DFT results

1. LiC2O2 [C2/m]: HISS calculated smallest direct gap 4.805 eV
2. Ga7PAs6 [I-4m2]: MACE-MPA-0 (machine-learned potential) volume 23.2 Å³ per atom
3. RbAu3Si [R3m], (11-20) biaxial strain, ε = +1.5%: PET-OMat-S (machine-learned potential) volume 24.5 Å³ per atom
4. MgCo4Te2Se3 [P1]: PBEsol+DMFT largest lasting moment of a d shell in the paramagnet 0.439 μB, largest instantaneous moment of a d shell 1.480 μB, mass enhancement of the quasiparticles 1.574
5. In3Al2P3Sb2 [R3m], at the lattice parameters of In3Al2As3Sb2: DFT-PBEsol lowest optical phonon at the zone centre (negative if imaginary) 31.71 cm⁻¹
6. In3GaAs3Sb [Pm]: DFT (r2SCAN) density 5.510 g/cm³, mean distance to the nearest neighbour 2.587 Å, lattice constant a 7.495 Å, lattice constant b 4.317 Å, lattice constant c 7.515 Å, β of the conventional cell 109.4 °
7. MgGeO3 [P21/m]: GW (G0W0 from r2SCAN) calculated band gap 6.33 eV; vs observed: MgGeO3 (Pbca): optical gap 5.68 eV (polycrystal, 295 K, diffuse reflectance)
8. B2AsSb [R3m], under biaxial strain of +2.4% in the (0001) plane, other dimensions fixed: WC energy relative to the unstrained cell 16.90 meV/atom, mean in-plane stress, positive in tension 6.628 GPa
9. Ga2AlBSb4 [P3m1], (0001) biaxial strain, ε = -2%: OFR2 density of states within about 0.2 eV of the Fermi level 0.043 states/eV per atom, energy relative to the unstrained cell 9.243 meV/atom, mean in-plane stress, positive in tension -2.982 GPa
10. CuAu [P-3m1], at the lattice parameters of PtAu: DFT (r2SCAN) resistivity times mean free path, ρλ (in the basal plane) 7.255 10⁻¹⁶ Ω m², resistivity times mean free path, ρλ (along c) 20.37 10⁻¹⁶ Ω m²
11. In2Al2PAs3 [P3m1], (10-10) biaxial strain, ε = -1.2%: TASK calculated smallest direct gap 1.914 eV
12. SnSi3 [Pmmn]: hybrid DFT (HSE06) lowest optical phonon at the zone centre (negative if imaginary) 76.20 cm⁻¹
13. RbKTe5 [Cm]: DFT (r2SCAN) bulk modulus 16 GPa
14. Ce2N2Te [P-3m1]: MGGAC calculated smallest direct gap 0.649 eV
15. Hg2Br3I [Cm], 2 GPa: DFT (LDA) (remark: doubtful) lowest optical phonon at the zone centre (negative if imaginary) 24.86 cm⁻¹
16. MgAgScTe3 [Cm]: DFT (r2SCAN) (remark: without LO-TO splitting) highest zone-center phonon 255 cm⁻¹